Task: estimate the r²SCAN result for Zr2Ti2C3 (space group C2/m).
Answer: permittivity at 633 nm (ε1) 7.4 and permittivity at 633 nm (ε2) 14

Task: estimate the r²SCAN result for D019 Fe$_3$Ga.
Answer: plasma frequency 4.70 eV, rms Fermi velocity 4.75 ×10⁵ m/s, resistivity times mean free path 13.3 ×10⁻¹⁶ Ω m², lowest plasma frequency 3.95 eV, highest plasma frequency 5.93 eV and resistivity times mean free path along best axis 9.56 ×10⁻¹⁶ Ω m²

Q: What does r²SCAN give for orthorhombic lanthanum nickel germanide La$_4$Ni$_3$Ge (space group Pmm2)?
A: The elastic constant (C11) is 82.2 GPa, the elastic constant (C12) is 42.4 GPa, the elastic constant (C13) is 62.6 GPa, the elastic constant (C22) is 92.6 GPa, the elastic constant (C23) is 38.0 GPa and the elastic constant (C33) is 75.8 GPa.

Q: What does r²SCAN give for tetragonal lanthanum scandium iridium germanide La$_2$ScIr$_3$Ge$_4$ (space group P-4m2)?
A: The interband ε2 (3 eV) is 11 and the interband ε2 (5 eV) is 10.

Q: What does r²SCAN give for orthorhombic intermetallic Fe$_5$NiIr$_6$ (space group Cmmm)?
A: The nearest neighbours (Fe–Ir) is 2.57 Å and the nearest neighbours (Ni–Ir) is 2.57 Å.

Task: estimate the r²SCAN result for La4Pb3 (space group I-43d).
Answer: volume 35 Å³ per atom
Measurements on it find a volume of 33.81 Å³/atom (diffraction).

Task: estimate the r²SCAN+rVV10 result for Ba8IrO2 (space group C2/m).
Answer: resistivity times mean free path along worst axis 131 ×10⁻¹⁶ Ω m² and spin polarisation of current -1 %

Q: What does HSE give for monoclinic Y$_4$PdSeS$_2$ (space group P2/m)?
A: The calculated band gap is 0.0 eV.

Task: estimate the r²SCAN+U result for triclinic AgMnHF$_6$ (space group P1).
Answer: energy above hull 40 meV/atom and density 4.12 g/cm³

Task: estimate the r²SCAN+rVV10 result for orthorhombic lanthanum bismuth sulfide La$_7$BiS$_5$ (space group Cmcm).
Answer: volume 28 Å³ per atom

Task: estimate the r²SCAN result for rhombohedral dysprosium platinum aluminum silicide Dy$_2$PtAl$_6$Si$_4$ (space group R-3m).
Answer: mean Bader charge (Dy) 1.55 e, mean Bader charge (Pt) -4.43 e, mean Bader charge (Al) 1.90 e and mean Bader charge (Si) -2.52 e

Task: estimate the r²SCAN result for SrF3 (space group Cmcm).
Answer: energy of formation -3.1 eV per atom

Q: What does r²SCAN give for trigonal strontium palladium rhodium oxide SrPdRhO$_6$ (space group P312)?
A: The calculated least direct gap is 0.46 eV.

Task: estimate the r²SCAN result for orthorhombic thulium ruthenium boride Tm$_2$RuB$_6$ (space group Pbam).
Answer: elastic constant (C44) 196 GPa, elastic constant (C55) 200 GPa and elastic constant (C66) 226 GPa

Task: estimate the r²SCAN with spin–orbit coupling result for monoclinic barium hafnium chloride BaHfCl$_6$ (space group C2/c).
Answer: valence spin splitting 0.00 meV, valence spin splitting coefficient α 0.00 eV Å, conduction spin splitting 0.00 meV and conduction spin splitting coefficient α 0.00 eV Å

Task: estimate the r²SCAN result for tetragonal intermetallic Sc$_2$PtAg (space group P4/mmm).
Answer: plasma frequency 5.97 eV, rms Fermi velocity 6.20 ×10⁵ m/s, resistivity times mean free path 8.84 ×10⁻¹⁶ Ω m², lowest plasma frequency 5.78 eV, highest plasma frequency 6.07 eV and resistivity times mean free path along best axis 8.75 ×10⁻¹⁶ Ω m²

Q: What does GW (G₀W₀@HSE06) give for tetragonal magnesium vanadium oxide Mg$_2$VO$_4$ (space group I4$_1$/amd)?
A: The calculated band gap is 3.4 eV.

Task: estimate the r²SCAN+rVV10 result for rhombohedral CaLaSeS (space group R3m).
Answer: volume 25 Å³ per atom

Q: What does r²SCAN give for hexagonal intermetallic LaMg$_3$Bi$_3$ (space group P6$_3$/m)?
A: The r2SCAN gap without the coupling is 0.69 eV.

Q: What does r²SCAN+U give for orthorhombic copper manganese palladium oxide CuMnPdO$_4$ (space group Imma)?
A: The field gradient Vzz (Cu) is -2.00 ×10²¹ V/m², the field gradient's asymmetry (Cu) is 0.57, the quadrupole coupling size (Cu) is 10.6 MHz, the highest NQR line (Cu) is 5.61 MHz, the field gradient Vzz (Mn) is -3.53 ×10²¹ V/m² and the field gradient's asymmetry (Mn) is 0.78.

Q: What does r²SCAN give for ScRuPdAl (space group Pmmm)?
A: The reflectance (450 nm) is 46 %, the reflectance (550 nm) is 53 %, the reflectance (633 nm) is 53 % and the reflectance (650 nm) is 53 %.

Task: estimate the r²SCAN+rVV10 result for orthorhombic BiN$_2$F$_5$ (space group Immm).
Answer: density 4.04 g/cm³

Q: What does r²SCAN+rVV10 give for rhombohedral Y$_8$AuGe$_3$Te$_4$ (space group R-3m)?
A: The electrons per atom (filled shells, Y 4d) is 2.0, the band centre from the Fermi level (filled shells, Y 4d) is -2.64 eV, the electrons per atom (filled shells, Au 5d) is 9.6, the band centre from the Fermi level (filled shells, Au 5d) is -5.28 eV, the electrons per atom (filled shells, Ge 4s) is 1.4 and the band centre from the Fermi level (filled shells, Ge 4s) is -8.12 eV.

Task: estimate the r²SCAN result for tetragonal intermetallic Ca$_5$MgZn (space group P4/mmm).
Answer: net moment 0.1 μB per atom